Computed values

IrAgCuIn in Pmmm by AM05 => volume 15.3 Å³/atom
HfSe2 (hafnium(IV) selenide) in P21/c, +2% biaxial strain in the (100) plane by DFT (r2SCAN) => frequency of the lowest Γ-point optical mode (negative values denote imaginary frequencies) 47.96 cm^-1
LiAs (lithium monoarsenide) in P4/mmm by DFT-PBE => volume 16.3 Å³/atom [experiment: LiAs (P21/c): volume 18.01 Å³/atom (diffraction)]
CsCu3S2 in P-3m1 by WC (remark: doubtful: it includes the strain energy of another functional's geometry) => ΔHf -0.50 eV per atom
NbZn3 in Pm-3m, on the lattice of VZn3 by SevenNet-0 (machine-learned potential) => bulk modulus B0 191 GPa
Y2MnCoO6 in P-6m2 by DFT-PBE (remark: not the ground state) => density of states within about 0.2 eV of the Fermi energy 0.424 states/eV per atom, DOS spin polarization near EF -70.48 %, max. atomic spin moment ms 3.515 μ_B
HfGeO4 in Cmmm by PET-MAD-S 1.6 (machine-learned potential) => frequency of the lowest Γ-point optical mode (negative values denote imaginary frequencies) 144.9 cm^-1
In2Al2AsSb3 in Pmm2, +1.6% biaxial strain in the (100) plane by DFT (r2SCAN) => frequency of the lowest Γ-point optical mode (negative values denote imaginary frequencies) 43.45 cm^-1
SnSiC2 in P3m1 by MACE-MPA-0 (machine-learned potential) => Hill-averaged shear modulus GH 16.07 GPa, Young's modulus E in the Hill approximation 46.08 GPa, elastic stiffness coefficient c11 126.9 GPa, elastic stiffness coefficient c12 101.3 GPa, elastic stiffness coefficient c13 101.0 GPa, elastic stiffness coefficient c33 217.9 GPa
B1 rubidium chloride by revPBE => volume 40.7 Å³/atom [experiment: volume 35.63 Å³/atom (diffraction)]
Bi2Se2Te, two-dimensional crystal, +2% biaxial strain in its plane by HSE06@PBE => calculated direct band gap 1.732 eV
YSc2AlN4 in Cm, +1.5% biaxial strain in the (100) plane by DFT (LDA) => calculated direct band gap 1.233 eV